Calculated properties

## TaSi3C2Ge2 (Pm)
PBE results
cell volume per atom: 14.6 A^3/atom

## B20 nickel monosilicide, -1.5% uniaxial strain along [111]
MACE-MPA-0 (machine-learned potential) results
cell volume per atom: 11.2 A^3/atom
measured: unstrained NiSi (Pnma): volume = 12.10 Å³/atom (diffraction)

## trigonal selenium (P3221), -2.4% biaxial strain in the (0001) plane
optB88-vdW results
cell volume per atom: 26.0 A^3/atom
measured: unstrained Se (P3121): volume = 27.26 Å³/atom (diffraction)

## TaNbCN (Cm)
PBEsol results
cell volume per atom: 10.7 A^3/atom

## CuIn2GeO6 (P-6m2), -3% biaxial strain in the (11-20) plane
CHGNet 0.3.0 (machine-learned potential) results
cell volume per atom: 12.0 A^3/atom

## TaTiO4 (Cmmm), +1.5% biaxial strain in the (100) plane
MACE-MPA-0 (machine-learned potential) results
cell volume per atom: 11.7 A^3/atom

## SnPbSi2Ge4 (I-4), -2% biaxial strain in the (001) plane
PET-OMat-S (machine-learned potential) results
cell volume per atom: 25.6 A^3/atom

## Mo2S3Te (Pmn21)
r2SCAN+D3(BJ) results
cell volume per atom: 19.8 A^3/atom

## BN (boron nitride) (Fmm2)
r2SCAN+rVV10 results
cell volume per atom: 8.9 A^3/atom
measured: BN (F-43m): volume = 5.91 Å³/atom (diffraction)

## LiAuB2C2 (P-3m1)
MACE-MPA-0 (machine-learned potential) results
remark: doubtful: it relaxed to a cell whose proportions differ from the given one's by over 8%
cell volume per atom: 13.9 A^3/atom

## SrPdCoBi2 (P21/m)
PBE results
cell volume per atom: 24.9 A^3/atom

## WZ indium arsenide, -1.5% biaxial strain in the (0001) plane
PBE results
cell volume per atom: 29.0 A^3/atom
measured: unstrained InAs (F-43m): volume = 27.79 Å³/atom (diffraction)

## Pb2NCl (R-3m), at 2 GPa
PBE results
cell volume per atom: 22.4 A^3/atom

## KBa4Sb3O (I4/mcm)
PBEsol results
cell volume per atom: 35.5 A^3/atom

## GaAl2Sb3 (P3m1)
PET-OMat-S (machine-learned potential) results
cell volume per atom: 30.2 A^3/atom

## ordered Ge0.5Sn0.5V2C2 (P3m1)
MACE-MPA-0 (machine-learned potential) results
cell volume per atom: 13.4 A^3/atom

## HfCoIr2Si4 (Pm), -1.5% biaxial strain in the (001) plane
PET-MAD-S 1.6 (machine-learned potential) results
cell volume per atom: 14.1 A^3/atom

## ordered Hf0.5Ti0.5O2 (P21/c)
PBEsol+U results
cell volume per atom: 11.4 A^3/atom

## CuInW2O8 (P2)
PBE results
cell volume per atom: 12.1 A^3/atom
measured: CuInW2O8 (C2/c): volume = 11.68 Å³/atom (diffraction)

## Na2AgSn (P63/mmc), +1.5% uniaxial strain along [0001]
PBE results
cell volume per atom: 27.0 A^3/atom

## In5BN6 (P3m1)
PBEsol results
cell volume per atom: 14.0 A^3/atom

## TaZrN2 (P-6)
PET-MAD-S 1.6 (machine-learned potential) results
cell volume per atom: 12.1 A^3/atom

## In2GaSb3 (I-4m2)
revPBE+D3 results
cell volume per atom: 33.9 A^3/atom

## ordered Sn0.25Ge0.25Si0.5O2 (Pmmm), +0.5% uniaxial strain along [010]
AM05 results
cell volume per atom: 9.4 A^3/atom